DFT results

Q: What does HSE06 give for AuCoF6 (P-1)?
A: The calculated electronic band gap is 2.97 eV.

Task: estimate the r²SCAN+SOC result for yttrium scandium antimonide (Y₃Sc₂Sb₃) (#193).
Answer: DOS within ~0.4 eV of EF 0.763 states/eV per atom

Q: What does r2SCAN give for the (010) surface plane of Zr₆IrCu₅ intermetallic (#65) (20.4 Å thick layer)?
A: The vacuum work function is 3.73 eV.

Task: estimate the r2SCAN result for Ba₈SrCa₃N₄Bi₄ (#139).
Answer: E_f -1.01 eV per atom

Q: What does vdW-DF3-opt1 give for a Pt_Cu center (next to 3 Ga and 6 La) in LaCuGa intermetallic (#157) (sublattice concentration 1/18)?
A: The DOS within ~0.4 eV of EF is 0.601 states/eV per atom.

Q: What does PBEsol+DMFT give for a slab model of the (110) surface of FeCoZn intermetallic (thickness of about 10 Å, with substitution of the outermost Co by Ir)?
A: The largest long-lived d-shell local moment in the paramagnetic state is 2.172 Bohr magnetons and the maximum equal-time d-shell moment is 2.537 Bohr magnetons.

Task: estimate the r2SCAN result for a Hf_Ca center in CaLaIr intermetallic (#62) (sublattice concentration 1/8).
Answer: a 7.879 angstrom, lattice constant b 4.523 angstrom, cell length c 9.062 angstrom, mean dopant-site bond length (CN = 13) 3.456 angstrom and volume change per atom 0.119 %

Task: estimate the SevenNet-0 (machine-learned potential) result for a Ga_Si center (9-fold site) in La₅Si₃O (#69) (sublattice concentration 1/12).
Answer: energy of substitution 0.40 eV

Task: estimate the BEEF-vdW result for ZrHf₄S₈Te₂ (#12) (remark: doubtful: it includes the strain energy of another functional's geometry).
Answer: E_f -1.45 eV per atom

Task: estimate the PET-MAD-S 1.6 (machine-learned potential) result for the (001) surface plane of LaZrCu intermetallic (#63) (7.4 Å thick layer).
Answer: surface formation energy 1.27 J/m²

Task: estimate the HISS result for dysprosium rhodium silicide (DyRh₂Si₂) (#139).
Answer: DOS within ~0.4 eV of EF 0.264 states/eV per atom, spin polarization P close to the Fermi level 0.70 % and maximum local spin moment 5.056 Bohr magnetons
Experimentally, DyRh2Si2 (I4/mmm) has an ordered moment of 9.9 μB (for Dy, give or take 1, below 52 K, by neutron diffraction, on a powder).

Task: estimate the PBEsol result for VTa2NbC4 (R3m) (remark: without LO-TO splitting).
Answer: top zone-centre optical mode 693 1/cm

Task: estimate the MACE-MPA-0 (machine-learned potential) result for the (112̄0) surface plane of tantalum ruthenium nickel silicide (Ta₂RuNiSi₂) (#160) (6.1 Å thick layer).
Answer: surface formation energy 2.07 J/m²

Task: estimate the PBEsol result for Cr₂LiIO₆ (#146).
Answer: crystal density 5.233 g cm⁻³, mean distance to the closest neighbouring atom 1.983 angstrom, a 5.263 angstrom, cell length c 13.25 angstrom and mean interatomic distance between chromium and its 6 nearest neighbouring atoms 1.976 angstrom

Q: What does HSE06 give for a (001) film of BaCaSn (about 10 Å thick, with Pd for the outermost Ba) (remark: doubtful: this k-mesh is coarse for a metal)?
A: The vacuum work function is 3.31 eV.

Task: estimate the AM05 result for Sn₄Fe₄Ru₃OsZr₄ (#215).
Answer: calculated electronic band gap 0.00 eV